Calculated properties

PBEsol run on rocksalt LiCl, +1.6% uniaxial strain along [001] (remark: without LO-TO splitting) finished: highest zone-center phonon frequency = 219 cm-1; vs observed: LiCl (Fm-3m): highest zone-centre phonon = 201 cm⁻¹ (film, far-infrared transmission)
WC run on L21 ZrCu2Al finished: density of states within about 0.2 eV of the Fermi level = 0.317 states/eV per atom, mean Fermi velocity = 7.092 10⁵ m/s
PBE+D3(BJ) run on trigonal SrMg2Bi2 (P-3m1) finished: hole mass (harmonic mean over directions) = 0.097 m_e
MACE-MPA-0 (machine-learned potential) run on orthorhombic Ag4CuNiSn2 (Pmm2) finished: volume = 17.5 Å³/atom
PBE run on orthorhombic Tm3Mn2Ni11C2 (Cmmm) finished: lattice constant a = 4.930 Å, lattice constant b = 8.631 Å, lattice constant c = 10.79 Å
PBE+D3(BJ) run on ScAuH2F2 (R3m) finished: lattice constant a = 3.303 Å, lattice constant c = 25.78 Å, density = 5.765 g/cm³, mean distance to the nearest neighbour = 1.929 Å, shortest distance from F to its first shell of neighbours = 1.830 Å, longest distance from F to its first shell of neighbours = 2.342 Å
HSE06@PBE run on rhombohedral BaSr2P2O8 (R-3m), +4.5% biaxial strain in the (0001) plane, other dimensions held finished: calculated smallest direct gap = 6.577 eV
LAK run on tetragonal La2AlRuO6 (P4/mmm), at 6 GPa finished: volume = 11.7 Å³/atom
r2SCAN+rVV10 run on Y2HfGeO7 (Cm) finished: mean electron effective mass = 0.60 m_e
rigid-ion Morse (force field) run on cubic BaZrO3 (Pm-3m), +3% biaxial strain in the (001) plane finished: lowest optical phonon at the zone centre (negative if imaginary) = 121.8 cm⁻¹
PBE run on orthorhombic TiPdSi2 (Pmc21) finished: formation energy = -0.49 eV/atom
GW (G0W0 from PBE) run on alpha-Ga2O3 (R-3c) finished: calculated smallest direct gap = 4.768 eV; vs observed: smallest direct gap = 5.3 eV (α (corundum))
BLYP run on Mg2SO (P4/mmm) finished: volume = 14.7 Å³/atom
PBE run on B2 LuMg finished: density of states within about 0.2 eV of the Fermi level = 1.099 states/eV per atom, mean Fermi velocity = 3.984 10⁵ m/s, shear modulus (Hill average) = 25.61 GPa, Young's modulus (Hill average) = 64.61 GPa, elastic constant C11 = 57.89 GPa, elastic constant C12 = 38.77 GPa
MACE-MPA-0 (machine-learned potential) run on tetragonal Fe2CoMn (P4/mmm) finished: formation energy = 0.05 eV/atom
PBEsol run on tetragonal Fe2Co3Ni3 (P-4m2), -1.6% biaxial strain in the (001) plane finished: density of states within about 0.2 eV of the Fermi level = 0.775 states/eV per atom, spin polarisation near the Fermi level = -59.56 %, largest spin moment on one atom = 2.693 μB, energy relative to the unstrained cell = 5.595 meV/atom, mean in-plane stress, positive in tension = -4.860 GPa
r²SCAN run on chalcopyrite CuGaSe2, at 4 GPa finished: calculated smallest direct gap = 0.805 eV; vs observed: CuGaSe2 (chalcopyrite, I-42d) at ambient pressure: band gap = 1.68 eV (300 K)
PBE run on AuO2 (Fd-3m) (remark: doubtful) finished: density of states within about 0.4 eV of the Fermi level = 0.888 states/eV per atom
PBEsol run on LiInO2 (I41/amd), +1.2% biaxial strain in the (100) plane finished: static dielectric constant = 22.9
PBEsol run on cubic SrTiO3 (Pm-3m), on the lattice of SrSnO3 finished: mean electron effective mass = 0.61 m_e; vs observed: SrTiO3 (Pm-3m): electron mass = 1.5 mₑ (a cyclotron mass, at a low temperature, by quantum oscillations, on electron-doped single crystals)
PBE run on ScCdGe (P63mc) finished: formation energy = -0.32 eV/atom
PBE run on Hf3S4Se2, sheet, +1% uniaxial strain in its plane, at right angles to a shortest lattice vector finished: lattice constant a = 3.680 Å, lattice constant b = 19.31 Å, mean distance to the nearest neighbour = 2.577 Å, height between the outermost atoms = 3.280 Å, shortest distance from Hf to its first shell of neighbours = 2.537 Å, longest distance from Hf to its first shell of neighbours = 2.694 Å
MACE-MPA-0 (machine-learned potential) run on rhombohedral Sc2InGaO6 (R3), +1% biaxial strain in the (0001) plane finished: volume = 11.9 Å³/atom
AM05 run on cubic Sr2HfFeO6 (Fm-3m), -0.8% biaxial strain in the (001) plane finished: net magnetic moment = 0.20 μB/atom